GFN1-xTB (tight binding) gives orthorhombic Si₃CGe₂ in Imm2, orthorhombic a cell volume per atom of 18.2 Å³/atom.

DFT-LDA gives tetragonal CaBe₂Ge₂ in P4/nmm, tetragonal a cell volume per atom of 15.0 Å³/atom. In experiments on it, the volume is 16.03 Å³/atom (diffraction).

rev-vdW-DF2 predicts that tetragonal PCoS₃ in P4mm, tetragonal has a cell volume per atom of 17.8 Å³/atom.

DFT (PBE) predicts that CsCl-type TiCo has a cell volume per atom of 13.2 Å³/atom.

DFT (PBE) gives trigonal WMoPt₃Al₇ in P312, trigonal (under biaxial strain of -1.5% in the (112̄0) plane) a cell volume per atom of 15.1 Å³/atom.

r2SCAN meta-GGA gives In2AlP3 in P3m1 a cell volume per atom of 23.9 Å³/atom.

DFT (PBE) gives CdS in P63mc (at 0.5 GPa) a cell volume per atom of 25.9 Å³/atom. In the lab, CdS (F-43m) at ambient pressure shows a volume of 24.81 Å³/atom (diffraction).

PET-OMat-S (machine-learned potential) predicts that rhombohedral CdZnSeTe in R3m, rhombohedral has a cell volume per atom of 29.7 Å³/atom.

DFT (PBEsol) predicts that orthorhombic CsLiTa₂O₆ in Pmm2, orthorhombic has a cell volume per atom of 17.8 Å³/atom.

DFT-LDA predicts that hexagonal CdZnSn in P6̄m2, hexagonal (external pressure of 8 GPa) has a cell volume per atom of 18.8 Å³/atom.

DFT (PBE) predicts that cubic Cr₃GaO in Pm3̄m, cubic (external pressure of 10 GPa) has a cell volume per atom of 10.8 Å³/atom.

DFT (PBE) gives Li5HfP3 in C2/c a cell volume per atom of 17.6 Å³/atom.

PBE+D3(BJ) gives In3GaSe3S in P3m1 (-0.5% biaxial strain in the (0001) plane) a cell volume per atom of 27.3 Å³/atom.

DFT (PBE) predicts that tetragonal Bi₂ScAlO₆ in P4/mmm, tetragonal has a cell volume per atom of 12.3 Å³/atom.

CHGNet 0.3.0 (machine-learned potential) gives trigonal Li₂FeO₂ in P3̄m1, trigonal a cell volume per atom of 9.2 Å³/atom.

DFT (PBE) predicts that Sn2HgSe3 in P-3m1 has a cell volume per atom of 26.3 Å³/atom.

DFT (PBE) gives trigonal NaAgCl₂ in P3m1, trigonal a cell volume per atom of 28.8 Å³/atom.

optB88-vdW gives HfTiNbN3 in P3m1 (-0.8% biaxial strain in the (0001) plane) a cell volume per atom of 10.6 Å³/atom.

DFT (PBEsol) gives orthorhombic Pt₄GeSi in Pmn2₁, orthorhombic a cell volume per atom of 14.9 Å³/atom.

DFT-LDA predicts that trigonal ScGe₂InTe₅ in P3m1, trigonal has a cell volume per atom of 27.3 Å³/atom.

DFT (PBEsol) gives hexagonal HfCoGa in P6̄2m, hexagonal (under biaxial strain of -1.5% in the (101̄0) plane) a cell volume per atom of 14.4 Å³/atom.

DFT (PBE) predicts that orthorhombic Al₂PbSnO₆ in Pmm2, orthorhombic has a cell volume per atom of 18.6 Å³/atom.

DFT (PBE) gives hexagonal Ta₂NbN₃ in P6̄, hexagonal a cell volume per atom of 11.6 Å³/atom.

MACE-MPA-0 (machine-learned potential) gives tetragonal ZnHg₄S₅ in I4̄m2, tetragonal a cell volume per atom of 25.6 Å³/atom.

r2SCAN meta-GGA predicts that WN in P63/mmc (-1.5% biaxial strain in the (0001) plane) has a cell volume per atom of 9.9 Å³/atom. As measured, unstrained WN (P-6m2) has a volume of 10.23 Å³/atom (diffraction).

DFT (PBEsol) predicts that delafossite InCuO₂ in R3̄m, rhombohedral (external pressure of 1.5 GPa) has a cell volume per atom of 13.5 Å³/atom. Experimentally, InCuO2 (R-3m) at ambient pressure has a volume of 13.60 Å³/atom (diffraction).

DFT (PBEsol) predicts that cubic CaPb₃ in Pm3̄m, cubic has a cell volume per atom of 28.8 Å³/atom. Experiment gives CaPb3 (Pm-3m) a volume of 29.25 Å³/atom (diffraction).

PET-OMAD-S (machine-learned potential) gives rhombohedral Sc₂TaNbSe₆ in R3, rhombohedral (external pressure of 0.5 GPa) a cell volume per atom of 21.4 Å³/atom.

EAM (force field) predicts that D022 Pd₃Ta in I4/mmm, tetragonal has a cell volume per atom of 15.7 Å³/atom. When Pd3Ta (I4/mmm) is measured, the volume is 15.01 Å³/atom (diffraction).

DFT-LDA gives orthorhombic SnPbHf₂O₆ in Amm2, orthorhombic (under biaxial strain of -1% in the (010) plane) a cell volume per atom of 13.5 Å³/atom.

CHGNet 0.3.0 (machine-learned potential) predicts that monoclinic Fe₂CoCu in P2/m, monoclinic (under biaxial strain of +1.2% in the (001) plane) has a cell volume per atom of 11.7 Å³/atom.

SevenNet-l3i5 (machine-learned potential) predicts that rhombohedral Mg₄Zn₃O₇ in R3̄m, rhombohedral has a cell volume per atom of 9.9 Å³/atom.